Calculated properties

| formula | symmetry | case | measured | method | remark | result |
|---|---|---|---|---|---|---|
| Sc3Al2InN6 | Cm, No. 8 | - | - | SevenNet-0 (machine-learned potential) | - | S-wave velocity of the polycrystalline material 4.709 km/s; Debye temperature from elastic wave velocities 707.6 K |
| CuPt-ordered In0.5Ga0.5Sb | - | (11-20) surface, 4.5 Å film | - | r2SCAN meta-GGA | - | surface energy γ 0.38 J/m^2 |
| YScTa2O8 | P2 | - | - | DFT (PBEsol) | - | S-wave velocity of the polycrystalline material 2.641 km/s; Debye temperature from elastic wave velocities 384.5 K |
| HfTaC2 | R-3m, No. 166 | (11-20) surface, 4.8 Å film | - | DFT (PBE) | - | N(E) within ~0.2 eV of EF 0.504 states/eV per atom |
| ordered Hf0.5Zr0.5Se2 | C2/m, No. 12 | ultrathin sheet, 2 layers | - | GLLB-SC | - | mh* (harmonic average over directions) 0.217 mₑ |
| Zn5HgSe2Te4 | P3m1, No. 156 | - | - | HSE06+D3(BJ) | - | theoretical widest DOS gap near the Fermi level EF 0.534 eV; theoretical energy gap between occupied and unoccupied states 0.534 eV |
| BiTa2Ge2Sb | P4mm | - | - | PBE+rVV10L | - | N(E) within ~0.4 eV of EF 0.300 states/eV per atom |
| Ba4F4BrClI2 | I4mm, No. 107 | - | - | DFT (PBEsol) | - | average electronic part of the relative permittivity 3.474; isotropically averaged refractive index n(λ → ∞) 1.864; refractive index difference ne − no -0.043 |
| PtGeO3 | Cc | Ga substituting for Ge, 25% Ga | - | MS2 | - | theoretical widest DOS gap near the Fermi level EF 0.622 eV; theoretical energy gap between occupied and unoccupied states 0.000 eV |
| Zr4Al2SbP | Pm | - | - | DFT (PBEsol) | - | density 6.208 g/cc; mean distance to the closest neighbouring atom 2.668 angstrom; a 5.432 angstrom; length of lattice vector b 3.889 angstrom; cell length c 7.236 angstrom; β angle of the conventional unit cell 90.16 ° |
| CaV2As2 | P-3m1 | - | - | DFT (PBE) | without LO-TO splitting | highest Γ-point phonon frequency 324 cm⁻¹ |
| ordered W0.5Mo0.5Se1.75Te0.25 | P3m1, No. 156 | neutral W-site vacancy (V_{W}) (site 2 of 2), 36-atom cell | - | r²SCAN+rVV10 | - | theoretical energy gap between occupied and unoccupied states 0.000 eV |
| α-cristobalite SiO2 | P41212, No. 92 | (100) surface, 5.0 Å film | SiO2 (P3221): optical gap = 8.5 eV (the onset of absorption, not the exciton's peak, at 80 K, by optical absorption, on a single crystal) | AM05 | - | theoretical band-gap energy 5.69 eV |
| ordered Ta0.8Nb0.2C | I4/mmm, No. 139 | N-for-C substitution (N_{C}) (next to 6 Ta), 10% N | - | DFT (PBE) | - | a 3.162 angstrom; cell length c 22.39 angstrom; average of the 6 shortest interatomic distances from the doping site 2.256 angstrom; change in cell volume per atom -0.348 % |
| YSi2TaO8 | I-4m2, No. 119 | - | - | DFT (PBE) | - | ΔEf -2.96 eV per atom |
| WMoSi4 | I41/amd | (001) surface, 11.7 Å film | - | r2SCAN meta-GGA | - | theoretical band-gap energy 0.00 eV |